First-principles data

[DFT-r2SCAN] BaVO3 [Pm-3m] (remark: doubtful): volume = 12.2 Å³/atom
[DFT-PBEsol] NbMnPb2Si2 [C2/m]: volume = 19.0 Å³/atom
[MACE-MPA-0 (machine-learned potential)] GeSi5C6 [P3m1]: volume = 10.8 Å³/atom
[DFT-PBEsol] LuScSi2O7 [C2], +1.2% biaxial strain in the (100) plane: volume = 12.1 Å³/atom
[PET-MAD-S 1.6 (machine-learned potential)] InTaO4 [Cmmm]: volume = 12.3 Å³/atom [experiment: InTaO4 (P2/c): volume = 11.98 Å³/atom (diffraction)]
[DFT-PBE] LaYSc2O6 [R32], pressure: 8 GPa: volume = 12.5 Å³/atom
[PBE+D3(BJ)] edgarbaileyite (Hg6Si2O7), uniaxial [100] strain of +0.8%: volume = 17.3 Å³/atom [experiment: unstrained Hg6Si2O7 (C2/m): volume = 16.74 Å³/atom (diffraction)]
[DFT-PBEsol] ordered PbS0.75Se0.25 [I4/mmm]: volume = 26.3 Å³/atom